First-principles data

chalcopyrite GaCuSe₂, (001)-plane biaxial strain: -1.6%; PET-OMAD-S (machine-learned potential) (remark: without LO-TO splitting); highest zone-center phonon 245 cm⁻¹; vs expt.: unstrained GaCuSe2 (I-42d): highest zone-centre phonon = 257 cm⁻¹ (polarised infrared reflectivity)
rhombohedral InTlTe₃ [R3m]; LDA (remark: without LO-TO splitting); highest zone-center phonon 126 cm⁻¹
monoclinic ordered Na₀.₆Li₀.₄Cl [C2/m]; PET-OMat-S (machine-learned potential) (remark: without LO-TO splitting); highest zone-center phonon 265 cm⁻¹
LuTaS4 [P-4m2]; SevenNet-0 (machine-learned potential) (remark: without LO-TO splitting); highest zone-center phonon 374 cm⁻¹
tetragonal AuCd₂ [I4/mcm]; MACE-MPA-0 (machine-learned potential) (remark: without LO-TO splitting); highest zone-center phonon 162 cm⁻¹
rhombohedral Cu₄Ni [R3̄m]; EAM (force field) (remark: without LO-TO splitting); highest zone-center phonon 280 cm⁻¹
trigonal Al₂InP₃ [P3m1], -3.6% (0001) biaxial strain, out-of-plane dimension fixed; PBEsol (remark: without LO-TO splitting); highest zone-center phonon 472 cm⁻¹
rhombohedral MnCoLuO₄ [R3m]; PET-OMat-S (machine-learned potential) (remark: without LO-TO splitting); highest zone-center phonon 664 cm⁻¹
orthorhombic Hg₃Sb [Pmm2], with the lattice vectors of Ag₃Sb; PBEsol (remark: without LO-TO splitting); highest zone-center phonon 177 cm⁻¹
MgCdHg3S5 [Imm2]; r2SCAN (remark: without LO-TO splitting); highest zone-center phonon 347 cm⁻¹
InS [C2/m], on the lattice of InSe; PBE+D3(BJ) (remark: without LO-TO splitting); highest zone-center phonon 272 cm⁻¹; vs expt.: unstrained InS (Pnnm): highest zone-centre phonon = 317.6 cm⁻¹ (single crystal, 300 K, Raman scattering)
beta-tin Si, (001)-plane biaxial strain: -1%; PET-OMAD-S (machine-learned potential) (remark: without LO-TO splitting); highest zone-center phonon 360 cm⁻¹; vs expt.: unstrained Si (diamond cubic, Fd-3m): highest zone-centre phonon = 520 cm⁻¹ (single crystal, micro-Raman)
rhombohedral WHfCSi [R3m]; PET-OMat-S (machine-learned potential) (remark: without LO-TO splitting); highest zone-center phonon 643 cm⁻¹
trigonal MoRuN₂ [P3̄m1]; PBEsol (remark: without LO-TO splitting); highest zone-center phonon 546 cm⁻¹
B4AlNP4 [R3m]; PBEsol (remark: without LO-TO splitting); highest zone-center phonon 893 cm⁻¹
tetragonal ZnAg [P4/mmm]; LDA (remark: without LO-TO splitting); highest zone-center phonon 170 cm⁻¹